First-principles data

tetragonal InSbO₄ (I4₁md, tetragonal) by hybrid DFT (HSE06) => mean atomic volume 12.2 Å³/atom
monoclinic Hg₂MoTe₂O₈ (C2/c, monoclinic) by HSE06, of the electrons alone, at long wavelengths => double refraction 0.298, refraction index 1.715
Mg2Zn3Ge4As9 (C2) by DFT (r2SCAN) => magnetic moment 0.00 μB per atom
tetragonal Ge₂SbTe₂ (I4/mmm, tetragonal) by DFT (r2SCAN) => enthalpy of formation 0.04 eV/atom
AlB2-type YB2 (P6/mmm) by isotropic Eliashberg theory in r2SCAN => isotropic Eliashberg T_c (r2SCAN) 0.9 K
triclinic BaBeAlI₇ (P1, triclinic) by hybrid DFT (HSE06) => computed energy band gap 3.72 eV
H5O2F (P21) by DFT (r2SCAN) => magnetic moment 0.00 μB per atom
tetragonal Mg₆CoGe₂H₆ (I4/mmm, tetragonal) by DFT (r2SCAN) => enthalpy of formation -0.28 eV/atom
tetragonal KCrSe (P4/nmm, tetragonal) by DFT (r2SCAN) => site magnetic moment (max.) 3.85 μB, magnetization 0.00 T, magnitude of the spin polarization at the Fermi level 0.0 %, lowest energy among non-FM spin configurations, referenced to FM -388 meV per magnetic atom
tetragonal Mo₃Si₄ (I4/mmm, tetragonal) by DFT (r2SCAN) => spectral width of the hyperbolic region 0.00 eV, metric chroma (C*) 3, L* 75, colour coordinate a* -1, CIELAB b* 2, plasma energy (minimum over polarisation directions) 2.41 eV
orthorhombic PdCd₂ (Pnma, orthorhombic), wavelength: 747, thickness: 10 by DFT (r2SCAN) => plasma energy (minimum over polarisation directions) 5.42 eV, median-to-maximum ratio of the plasma frequencies along the three principal axes 0.71, R(747 nm) 83 %, Q_LSP (−ε′/ε″) at 747 nm 1.52, L* 90, colour coordinate a* -2
cubic PtGa (P2₁3, cubic) by DFT (r2SCAN) => frequency of the softest optical mode at the Brillouin-zone center 68 1/cm, ω_max(Γ) without LO-TO splitting 223 1/cm
KI (P63/mmc) by DFT (r2SCAN) => r2SCAN-calculated ε_inf 2.30 [measured: KI (rock-salt, Fm-3m): electronic permittivity 2.69 (square of optical refractive index)]
monoclinic Na₃ScBr₆ (C2, monoclinic) by r2SCAN+rVV10 => mean atomic volume 28.7 Å³/atom [measured: Na3ScBr6 (P-31c): volume 29.78 Å³/atom (diffraction)]
tetragonal YHgTlPb (P4₂/mmc, tetragonal) by DFT (r2SCAN) => computed energy band gap 0.00 eV
Ra2SrCl6 (Immm) by r2SCAN+rVV10 => magnetic moment 0.00 μB per atom
Li2SnF4 (Immm) by r2SCAN+rVV10 => enthalpy of formation -2.79 eV/atom
tetragonal ThIrP (I4₁md, tetragonal) by DFT (r2SCAN) => theoretical density 12.57 g/cm^3, signed distance to the hull of all other phases (positive above) -78 meV atom⁻¹, cohesion energy 6.89 eV/atom, total DOS at the Fermi energy 0.53 per eV per atom
orthorhombic MoO₂Cl₂·H₂O (Pmn2₁, orthorhombic) by hybrid DFT (HSE06) => computed minimum direct band gap 3.56 eV
tetragonal LiCu₂VO₄ (I4̄, tetragonal) by DFT (r2SCAN) => enthalpy of formation -1.75 eV/atom
HfGa5Al2B4 (P-3m1) by DFT (PBEsol) => theoretical density 6.44 g/cm^3, total DOS at the Fermi energy 0.20 per eV per atom
Cs3AlCl6 (Fm-3m) by DFT (LDA) => inverse absorption coefficient α⁻¹ at 30.4 nm from time-dependent density functional theory 180.8 nm, inverse absorption coefficient α⁻¹ at 58.4 nm from time-dependent density functional theory 12.4 nm, TDDFT reflectance at 30.4 nm 0.32 %, TDDFT reflectance at 58.4 nm 6.9 %, 1/e absorption depth at 30.4 nm normalised to that at 58.4 nm 14.5
orthorhombic CsPbF₃ (Amm2, orthorhombic) by DFT (r2SCAN) => electronic dielectric constant 2.84
rhombohedral Na₅Li₃Nb₈O₂₄ (R3, rhombohedral) by DFT (r2SCAN) (remark: without LO-TO splitting) => top zone-centre optical mode 908 1/cm